When CaPt₅ in P6/mmm, hexagonal (lattice fixed to that of CePt₅) is calculated with DFT-HSE06, the computed bandgap energy is 0.0 eV.
When In₂AlP₂As in I4̄m2, tetragonal (-0.8% isotropic strain within the (001) plane) is calculated with MN15-L, the computed bandgap energy is 1.6 eV.
We ran DFT-PBEsol on TlHI₂ in I4/mcm, tetragonal and found that its computed bandgap energy is 1.7 eV.
When RuOI₂ in Immm, orthorhombic is calculated with HSE12s, the computed bandgap energy is 0.0 eV.
We ran B3PW91 on MgBeSn2P2As2 in P1 and found that its computed bandgap energy is 1.9 eV.
We ran LDA (VWN) on Ti₂Pd₂LiAg in Amm2, orthorhombic and found that its computed bandgap energy is 0.0 eV.
When LaYCN2O2 in P3m1 (at 15 GPa) is calculated with GW (G₀W₀@PBE), the computed bandgap energy is 5.1 eV.
We ran HSE12 on MoNi₃Al₂ in P4/mmm, tetragonal and found that its computed bandgap energy is 0.0 eV.
When In₆NP₄As in R3, rhombohedral (-2% isotropic strain within the (0001) plane) is calculated with r²SCAN0, the computed bandgap energy is 1.4 eV.
We ran r²SCAN+SOC on Sr₄NiPtCu₂P₄ in Imm2, orthorhombic (+2% isotropic strain within the (001) plane) and found that its computed bandgap energy is 0.0 eV.
When Zr₃Ir₂RhAl₃ in P6̄2m, hexagonal is calculated with DFT-HSE06, the computed bandgap energy is 0.0 eV.
When Hf2ZrAl6 in P6/mmm is calculated with HISS, the computed bandgap energy is 0.0 eV.
When Pb4SSe2Te in P4/mmm is calculated with DFT-HSE06, the computed bandgap energy is 0.6 eV.
When TaIrGe in F4̄3m, cubic (+1% isotropic strain within the (110) plane) is calculated with DFT-PBEsol, the computed bandgap energy is 0.9 eV. In the lab, unstrained TaIrGe (cubic half-Heusler (LiAlSi-type), F-43m) shows a band gap of 1.64 eV (ceramic, 300 K, UV-vis diffuse reflectance).
When CaRh3Ga2 in P6/mmm is calculated with DFT-HSE06, the computed bandgap energy is 0.0 eV.
When Ti₄Pt₄Sn₃Si in Amm2, orthorhombic is calculated with DFT-HSE06, the computed bandgap energy is 1.3 eV.
We ran PBEsol+DMFT on Ba2LaFeO6 in Fm-3m (remark: not the ground state) and found that its computed bandgap energy is 2.0 eV.
When Mo₃In in Cmmm, orthorhombic is calculated with DFT-HSE06, the computed bandgap energy is 0.0 eV.
We ran rVV10 on SrSb2O4 in C2/m and found that its computed bandgap energy is 2.8 eV.
We ran v2-sregTM on Zn₂PbO₄ in Fd3̄m, cubic (lattice fixed to that of Ni₂PbO₄) and found that its computed bandgap energy is 0.0 eV.
We ran DFT-HSE06 on Zn₄Se₃Te in Pmm2, orthorhombic and found that its computed bandgap energy is 2.2 eV.
We ran DD-PBE0 on K₃Ag₂AuCl₆ in C2/m, monoclinic and found that its computed bandgap energy is 7.2 eV.
We ran DFT-HSE06 on Be₂SSe in I4̄2d, tetragonal (at 12 GPa) and found that its computed bandgap energy is 3.4 eV.
When AcCuSO₆ in P312, trigonal is calculated with r²SCANh, the computed bandgap energy is 2.0 eV.
When BaS₂ (barium disulfide) in Immm, orthorhombic is calculated with DFT-HSE06, the computed bandgap energy is 2.1 eV. Measurements on BaS2 (C2/c) find a band gap of 2.72 eV (nanostructure, diffuse reflectance).
When B₄PAs₂Sb in Pmm2, orthorhombic (+1% equibiaxial strain in (100), other strain components zero) is calculated with DFT (LDA), the computed bandgap energy is 0.7 eV.
We ran AM05 on MgTiCu₄In₂ in P4/mmm, tetragonal and found that its computed bandgap energy is 0.0 eV.
We ran DFT-HSE06 on MoNiGa in Imma, orthorhombic and found that its computed bandgap energy is 0.0 eV.
When Ta₃W₆NbNi₂ in Immm, orthorhombic is calculated with DFT-HSE06, the computed bandgap energy is 0.0 eV.
When Cs2ZnSiTe4 in I-42m is calculated with DFT-PBEsol, the computed bandgap energy is 1.1 eV.
When BaAg₂Pb₂ in I4/mmm, tetragonal is calculated with DFT-HSE06, the computed bandgap energy is 0.0 eV.
When TaNb₂Co₆Ga₃ in Immm, orthorhombic is calculated with DFT-PBEsol, the computed bandgap energy is 0.0 eV.